Computed values

## Nb2Ti4Ta3 in P-3m1
r²SCAN results
remark: doubtful: it includes the strain energy of another functional's geometry
ΔH$_{f}$: 0.10 eV atom⁻¹

## LaAgGa$_{2}$Al in I-4m2
r²SCAN results
density of states within about 0.2 eV of the Fermi energy: 0.245 states/eV per atom

## PbFe4As10O22 in P-1
HISS results
remark: not the ground state
calculated energy band gap: 3.19 eV

## ZrWS3Se in Pm
rev-vdW-DF2 results
cell volume per atom: 20.2 Å³/atom

## RbV$_{2}$S$_{2}$O in P4/mmm
r²SCAN results
cell volume per atom: 18.8 Å³/atom

## C$_{6}$H$_{18}$F$_{2}$N$_{2}$Pd in C2/m
HSE12s results
calculated lowest direct band-gap energy E$_{dir}$: 4.929 eV

## C8H20Cl4Se2Sn in P21/c, at 2 GPa
r2SCAN+D3(BJ) results
cell volume per atom: 10.4 Å³/atom
measured: C8H20Cl4Se2Sn (P21/c) at ambient pressure: volume = 11.92 Å³/atom (120 K, diffraction)

## AlSiTaO$_{6}$ in P4$_{2}$nm
TM results
electron band mass: 0.94 m_0

## V$_{8}$Cr in I4/mmm
HSE06 results
ΔH$_{f}$: 0.09 eV atom⁻¹

## Ta7V in Pmmm, -1.6% biaxial strain in the (100) plane
r²SCAN results
longest V bond length in the first coordination shell: 2.828 angstrom
ε$_{⊥}$ (normal to the (100) plane): 1.939 %

## Ag$_{2}$PdSe$_{2}$ in Immm
PBEsol results
density of states within about 0.2 eV of the Fermi energy: 0.493 states/eV per atom

## VF$_{3}$ (vanadium trifluoride) in Pm-3m
PBEsol results
compression modulus: 120 GPa